DFT results

Q: What does DFT-r2SCAN give for IrNi (space group C2/m, No. 12)?
A: The atomic volume is 12.5 Å³/atom.

Task: estimate the r2SCAN+U result for Cs₂IrNiO₆ (space group P-3m1, No. 164).
Answer: atomic volume 17.6 Å³/atom

When CuF6Sn (R-3) is measured, the volume is 13.12 Å³/atom (diffraction).
Q: What does DFT-r2SCAN give for CuF₆Sn (space group C2/c, No. 15)?
A: The atomic volume is 12.8 Å³/atom.

Task: estimate the DFT-r2SCAN result for Cu₂In₃Sr₂ (space group C2/m, No. 12).
Answer: atomic volume 24.8 Å³/atom